DFT results

We ran DFT-LDA on TiCoAgAl (#119) and found that its calculated band gap is 0.00 eV.
We ran r2SCAN+D3(BJ) on C$_{2}$Cl$_{4}$N$_{3}$P (#63) ((010)-plane biaxial strain: +1.5%) and found that its V/N is 19.8 A^3/atom.
When NbIrSi (Pnma) (on the lattice of ZrIrSi) is calculated with optB88-vdW, the electronic density of states near the Fermi level (within about 0.4 eV) is 0.490 states/eV per atom.
When La$_{5}$Ag$_{4}$Sn (#123) is calculated with HSE, the calculated band gap is 0.00 eV.
When BaLuP$_{2}$O$_{8}$ (#164) ((0001)-plane biaxial strain: +2%) is calculated with r2SCAN+D4, the V/N is 15.9 A^3/atom.
We ran GAM on ZnPbHg6Se8 (Pm) and found that its strong optical absorption onset E$_{onset}$ at 10 μm⁻¹ is 1.589 eV, its R at 589 nm is 30.80 %, its index of refraction n for 589 nm light is 3.219, its imaginary part of the refractive index at 589 nm is 0.898, its index of refraction n for 193 nm light is 1.865 and its imaginary part of the refractive index at 193 nm is 1.782.
We ran WC on Ba$_{2}$BiBr (#166) (remark: doubtful: it includes the strain energy of another functional's geometry) and found that its E$_{form}$ is -1.50 eV per atom.
When ScMoFe (#74) is calculated with GGA-PBEsol, the a-axis length is 5.087 angstrom, the unit-cell parameter b is 5.185 angstrom, the lattice constant c is 7.014 angstrom, the mass density is 7.064 g/cm^3 and the average nearest-neighbor distance ⟨d$_{NN}$⟩ is 2.650 angstrom.
We ran HSE on ScGa$_{2}$ (#63) (remark: doubtful: it includes the strain energy of another functional's geometry) and found that its E$_{form}$ is -0.48 eV per atom.
We ran r²SCAN on NbCoCu$_{4}$ (#216) and found that its E$_{form}$ is 0.13 eV per atom.
When SrHg$_{4}$Ge$_{3}$ (#123) is calculated with HSE, the V/N is 24.6 A^3/atom.
When CSe2 (P42/mnm) (at 4 GPa, started as P42/mnm) is calculated with r2SCAN+rVV10, the a-axis length is 4.961 angstrom, the lattice constant c is 5.579 angstrom, the mass density is 4.110 g/cm^3, the average nearest-neighbor distance ⟨d$_{NN}$⟩ is 1.684 angstrom and the shortest interatomic distance involving C is 1.684 angstrom.
We ran PET-OMAD-S (machine-learned potential) on ZrW2 (Fd-3m) and found that its V/N is 18.2 A^3/atom. In the lab, it shows a volume of 18.40 Å³/atom (diffraction).
We ran PET-MAD-S 1.6 (machine-learned potential) on NiAs-type NbS (NiAs-type input structure) and found that its E$_{form}$ is -1.10 eV per atom.
We ran HSE06+D3 on GeSe$_{2}$ (#14) (at the lattice parameters of SiSe$_{2}$) and found that its calculated band gap is 2.40 eV. Experiment gives unstrained GeSe2 (amorphous) an optical gap of 2.18 eV (298 K, Tauc gap).
We ran r²SCAN on Fe$_{2}$PtNi$_{3}$ (#123) ((001)-plane biaxial strain: -2.4%) and found that its net magnetic moment μ is 1.29 μB/atom.
When Co$_{3}$GaAl$_{2}$ (#123) is calculated with N12, the R at 589 nm is 49.95 %, the index of refraction n for 589 nm light is 2.700, the imaginary part of the refractive index at 589 nm is 2.809, the index of refraction n for 193 nm light is 2.502 and the imaginary part of the refractive index at 193 nm is 2.556.
When Ag2CO3 (P21/m) is calculated with LAK (remark: doubtful), the orientationally averaged effective hole mass (harmonic average) is 1.276 m₀.
We ran CHGNet 0.3.0 (machine-learned potential) on NiPtAu$_{2}$Ag$_{4}$ (#6) ((001)-plane biaxial strain: -3%) and found that its strain energy E$_{s}$ is 17.55 meV/atom and its average in-plane stress (tensile positive) is -6.058 GPa.
When Au$_{4}$Ag$_{2}$Cd$_{3}$ (#12) ((010)-plane biaxial strain: -2.4%) is calculated with HSE12s (remark: doubtful: the k-mesh, or the interpolation on it, may be too coarse), the V/N is 18.7 A^3/atom.
We ran r²SCAN on Mn$_{3}$Fe$_{2}$Co$_{2}$ (#160) ((0001)-plane biaxial strain: +1%) and found that its V/N is 10.3 A^3/atom.
When Cu$_{9}$Hg$_{2}$Ge (#123) (at the lattice parameters of Cu$_{9}$Zn$_{2}$Ge) is calculated with r²SCAN, the electronic density of states near the Fermi level (within about 0.4 eV) is 0.234 states/eV per atom.
When Sn2HfCl8 (C2/m) is calculated with rev-vdW-DF2, the mass density is 3.701 g/cm^3, the average nearest-neighbor distance ⟨d$_{NN}$⟩ is 2.515 angstrom, the a-axis length is 12.01 angstrom, the unit-cell parameter b is 9.059 angstrom, the lattice constant c is 6.116 angstrom and the lattice parameter β (conventional cell) is 109.4 °.
We ran LAK on Co$_{5}$PtAl$_{6}$ (#65) (remark: doubtful: it includes the strain energy of another functional's geometry) and found that its E$_{form}$ is -0.54 eV per atom.
When Co$_{2}$ZrSi$_{2}$ (#139) ((100)-plane biaxial strain: +3%) is calculated with WC, the electronic density of states near the Fermi level (within about 0.2 eV) is 0.534 states/eV per atom.
We ran r²SCAN on WC (#129) and found that its electronic density of states near the Fermi level (within about 0.2 eV) is 0.463 states/eV per atom and its ⟨v$_{F}$⟩ is 7.364 10⁵ m/s.
When ordered Hg$_{0.5}$Cd$_{0.5}$Se$_{0.5}$Te$_{0.5}$ (#156) (+2.4% axial strain in the [1$\bar{1}$00] direction) is calculated with WC, the calculated band gap is 0.00 eV.
When ZnInGaSnN$_{4}$ (#38) (Cm ordered phase, 50% dissimilar pairs) is calculated with DFT-LDA (remark: doubtful: it includes the strain energy of another functional's geometry), the energy relative to the ordered Pm structure is 16.96 meV/atom.
When ordered AgSn$_{0.5}$Si$_{0.5}$Te$_{2}$ (#42) is calculated with GGA-PBEsol, the V/N is 30.8 A^3/atom.
We ran MACE-MPA-0 (machine-learned potential) on HfMo$_{3}$W$_{2}$N$_{6}$ (#156) and found that its bulk modulus K is 369 GPa.
We ran BEEF-vdW on Hf$_{2}$VPt (#123) and found that its electronic density of states near the Fermi level (within about 0.2 eV) is 1.075 states/eV per atom, its ⟨v$_{F}$⟩ is 3.426 10⁵ m/s, its Poisson's ratio (Hill) is 0.339, its longitudinal sound velocity v$_{l}$ (polycrystalline) is 4.089 km s⁻¹, its v$_{t}$ (polycrystal) is 2.019 km s⁻¹ and its θ$_{D}$ from the mean sound velocity is 257.5 K.
We ran r²SCAN on CuTeBiSe (#160) and found that its orientationally averaged effective hole mass (harmonic average) is 0.325 m₀.